crystal	space group	functional	remark	result	measured
Rb2SiAs2	Ibam	r2SCAN	-	theoretical band gap 1.34 eV	-
CeScS2	R-3m	PBE	-	magnetic moment 0.00 μB/atom	-
LiPrPtSn	Cmc21	r2SCAN	-	formation energy -0.91 eV/atom	-
KLiBeF4	P3	r2SCAN	-	formation energy -3.30 eV/atom	-
SrZrN2	R-3m	r2SCAN	-	density 5.89 g/cm³; energy above competing phases -85 meV/atom; cohesive energy 5.83 eV/atom	-
Ba3AsI3	Pmmm	r2SCAN	-	magnetic moment 0.00 μB/atom	-
Na5Hg2	Ibam	PBE	-	volume 30.1 Å³/atom	-
Tl4HfS4	Cc	PBE	-	magnetic moment 0.00 μB/atom	-
K2BeSiS4	C2	r2SCAN	-	bulk modulus 21 GPa	-
Mg2ZnP2	P-3m1	HSE06	-	theoretical least direct gap 2.41 eV	-
RuPS	P21/c	r2SCAN	-	density 6.04 g/cm³; energy above competing phases 44 meV/atom; cohesive energy 4.90 eV/atom	density = 6.04 g/cm³ (arsenopyrite type, 298 K, X-ray density)
Ag(BF4)F	P4/n	PBE	-	volume 13.8 Å³/atom	volume = 12.86 Å³/atom (diffraction)
TiVBr4F2	P2/c	r²SCAN+U+rVV10	the magnetic order is undecided	magnetic moment 0.38 μB/atom	-
NdIrCuGe2	P4/nmm	PBE	-	formation energy -0.63 eV/atom	-
osmium(IV) fluoride	Fdd2	a test of r²SCAN+rVV10's magnetic order (no splitting calculated)	-	mean altermagnetic splitting in HSE06 0.000 eV	-
NdMn6Ge6	P6/mmm	r2SCAN	-	volume 14.9 Å³/atom	-
PdAl2S4	I4/m	r²SCAN+rVV10	-	density 3.39 g/cm³; energy above competing phases 62 meV/atom; cohesive energy 4.44 eV/atom	-
KOs2O6	P-31m	r2SCAN	-	volume 15.3 Å³/atom	KOs2O6 (Fd-3m): volume = 14.25 Å³/atom (diffraction)
KMnP	P4/nmm	PBE	-	formation energy -0.46 eV/atom	-
Li3BO3	R3m	HSE06	-	theoretical band gap 6.80 eV	-
Ti3Fe5Co4Al4	P-43m	r2SCAN	-	theoretical band gap 0.00 eV	-
LiPbF3	R-3	rev-vdW-DF2	-	formation energy -2.58 eV/atom	-
MgReH8	C2/m	PBEsol	-	magnetic moment 0.00 μB/atom	-
MnRhP	P-62m	PBE	-	largest atomic moment 3.12 μB; magnetisation 0.91 T; size of the spin polarisation at Fermi level 69 %; lead of parallel spins over the best other order 78 meV per magnetic atom	saturation moment per atom = 1.067 μB (single crystal, 2 K, SQUID magnetometry)
Zr4CoSi	I422	r2SCAN	-	density 6.57 g/cm³; energy above competing phases 60 meV/atom; cohesive energy 5.82 eV/atom; states at Fermi level 0.73 per eV per atom	-
Rb2NaLuBr6	I4/m	r²SCAN+rVV10	-	density 4.27 g/cm³; energy above competing phases 5 meV/atom; cohesive energy 3.65 eV/atom	-
U3CS2	P-3m1	r²SCAN, from the elastic constants	-	longitudinal sound speed of a polycrystal 4.14 km/s; shear sound speed of a polycrystal 2.34 km/s; Debye temperature from the elastic constants 283 K	-
RbPN2	Fd-3m	r2SCAN	-	theoretical least direct gap 3.39 eV	-
β-RbCrCl3	-	r²SCAN+U	-	formation energy -1.74 eV/atom	-
Lu3InO	Pm-3m	PBE	-	formation energy -1.28 eV/atom	-
CsTiI3	C2/m	r²SCAN+U	the magnetic order is undecided	largest atomic moment 1.73 μB; magnetisation 0.00 T; lead of parallel spins over the best other order 0.0 meV per magnetic atom	-
SrPtSi3	I4mm	r²SCAN+rVV10	-	density 6.65 g/cm³; energy above competing phases -31 meV/atom; cohesive energy 5.21 eV/atom; states at Fermi level 0.29 per eV per atom	-